[PBE+U] tetragonal Cs3KMn2F12 (space group P-4m2): heat of formation = -2.92 eV per atom
[r2SCAN+D3(BJ)-ATM] orthorhombic In2O3 (space group Pbca), applied [100]–[001] shear of +2.25%: strain energy = 1.585 meV per atom, τ_shear = 1.813 GPa
[LDA] hexagonal MoPtTe4 (space group P-6m2): heat of formation = -0.16 eV per atom
[PBE] orthorhombic ZrSi2O6 (space group C222): volume = 17.5 Å^3/atom
[PBEsol] LuGaPAs (space group Pmm2), -1.6% biaxial strain in the (010) plane: volume = 25.1 Å^3/atom
[PBE] orthorhombic TiTa (space group Cmmm), (010) biaxial strain, ε = +0.5%: lattice parameter a = 3.302 Å, lattice parameter b = 4.615 Å, c = 4.659 Å, density ρ = 10.70 g/cm^3, mean nearest-neighbour distance = 2.837 Å, distance from titanium to the closest atom in its first coordination shell = 2.837 Å
[r2SCAN] CsSb (space group P63/mmc): density ρ = 2.819 g/cm^3, mean nearest-neighbour distance = 3.777 Å, lattice parameter a = 6.772 Å, c = 7.554 Å, shortest Cs nearest-neighbor distance = 3.777 Å; vs expt.: CsSb (P212121): density = 4.58 g/cm³ (X-ray)
[PBE] Dy7Mn4HgGe12 (space group P4/m): lattice parameter a = 10.56 Å, c = 4.214 Å
[SCAN] orthorhombic FeCoPtNi (space group Pmmm): total magnetic moment per atom = 1.54 μ_B/atom; vs expt.: FeCoPtNi (alloy, Fm-3m): saturation moment per atom = 1.452 μB (50 K, isothermal magnetization)
[AM05] spinel V3O4, (001) biaxial strain, ε = +2.4%: DOS within ~0.4 eV of E_F = 0.867 states/eV per atom, spin polarisation near the Fermi level = 61.75 %, highest spin magnetic moment among all atomic sites = 2.179 Bohr magnetons
[PBEsol] orthorhombic MgSc2HfO6 (space group Imm2): calculated direct band gap = 3.014 eV
[MACE-MPA-0 (machine-learned potential)] orthorhombic Sc3AlN4 (space group Pmmm), (100) biaxial strain, ε = +1.5%: strain energy = 7.206 meV per atom, average in-plane stress (tensile positive) = 6.937 GPa
[PET-OMat-S (machine-learned potential)] monoclinic Sn2Si4C3Ge3 (space group Cm): compression modulus = 95 GPa
[PBEsol] tetragonal YScB2N4 (space group P4/mmm): volume = 10.7 Å^3/atom
[MACE-MPA-0 (machine-learned potential)] NbRuSi (space group F-43m): volume = 17.7 Å^3/atom
[PBE] monoclinic GaAl5As6 (space group Cm), under uniaxial strain of +2% in the [100] direction: strain energy = 2.857 meV per atom, uniaxial stress σ (positive in tension) = 1.955 GPa